Simulation summary

formula	space group	case	theory	remark	highest phonon wavenumber at q = 0 (without LO–TO splitting) [cm-1]	experiment
orthorhombic ScGe₂TaO₆	#38	-	MACE-MPA-0 (machine-learned potential)	without LO-TO splitting	668	-
trigonal ordered Mg₀.₅Zn₀.₅O	#156	(0001) biaxial strain, ε = -1.5%	DFT (PBEsol)	without LO-TO splitting	549	-
monoclinic MnNbSn₂	#4	-	PET-OMat-S (machine-learned potential)	without LO-TO splitting	219	-
Mg2Pb	Fm-3m	+1.5% biaxial strain in the (001) plane	r2SCAN meta-GGA	without LO-TO splitting	219	-
Ir11Ni	P-6m2	at 6 GPa	DFT (PBE)	without LO-TO splitting	258	-
tetragonal TaRu₂Al	#123	-	DFT-LDA	without LO-TO splitting	370	-
tetragonal BiCoO₂S	#99	-	MACE-MPA-0 (machine-learned potential)	without LO-TO splitting	353	-
orthorhombic WNb₂ReS₈	#25	-	GFN1-xTB (tight binding)	doubtful: it relaxed to a cell whose proportions differ from the given one's by over 8%; without LO-TO splitting	409	-
wurtzite CdS	-	-	PBE+D4	without LO-TO splitting	295	CdS (F-43m): highest zone-centre phonon 246 cm⁻¹ (film, 4.1 nm, 100 K, in situ resonant Raman)
cubic Ce₃Ga	#221	-	DFT-LDA	without LO-TO splitting	145	-
NiAs-type MnSe	-	-	DFT-LDA	without LO-TO splitting	198	-
orthorhombic MgAg₂	#71	under uniaxial strain of -0.75% in the [001] direction	r2SCAN meta-GGA	without LO-TO splitting	221	-
Cu3Au-type Pd₃Sn	-	uniaxial [111] strain of +1%, laterally clamped	DFT (PBE)	without LO-TO splitting	183	-
trigonal HfSSe	#156	under uniaxial strain of +4.5% in the [0001] direction	PET-OMat-S+D3(BJ) (machine-learned potential)	without LO-TO splitting	303	-
4H-Cu	#194	uniaxial [112̄0] strain of +1.5%, laterally clamped	EAM (force field)	without LO-TO splitting	259	-
HgSnCO	R3m	+5.4% shear strain between [1-100] and [0001]	WC	without LO-TO splitting	614	-
InSbS3	R3m	-	DFT-LDA	without LO-TO splitting	292	-
alpha-GeTe	R3m	-	WC	without LO-TO splitting	123	highest zone-centre phonon 127 cm⁻¹ (rhombohedral ferroelectric, Raman scattering)
rhombohedral HfNBr	#166	at the lattice parameters of HfNCl	MACE-MPA-0+D3(BJ) (machine-learned potential)	without LO-TO splitting	605	-
hcp Pt	-	(0001) in-plane biaxial strain of +4.5%, no out-of-plane cell relaxation	DFT (PBEsol)	without LO-TO splitting	148	-
cubic SrTiO₃	-	(110) biaxial strain, ε = +2.4%	DFT (PBEsol)	without LO-TO splitting	524	unstrained SrTiO3 (cubic perovskite, Pm-3m): highest zone-centre phonon 546 cm⁻¹ (earlier experimental reports)
rhombohedral GaP	#166	-	DFT (PBEsol)	without LO-TO splitting	459	GaP (zinc blende, F-43m): highest zone-centre phonon 367.3 cm⁻¹ (300 K, Raman scattering)
orthorhombic perovskite BaTiO₃	-	under uniaxial strain of +1% in the [010] direction	DFT (PBE)	without LO-TO splitting	558	unstrained BaTiO3 (Amm2): highest zone-centre phonon 532 cm⁻¹ (Raman scattering)
TiNbAl2	Cmmm	-	DFT (PBEsol)	without LO-TO splitting	344	-